crystal & symmetry & system & theory & atomic volume [Å³ per atom] & experiment \\
\hline
NdBi & Fm-3m & no spin & r2SCAN meta-GGA & 34.4 & NdBi (Fm-3m): volume = 33.14 Å³/atom (diffraction) \\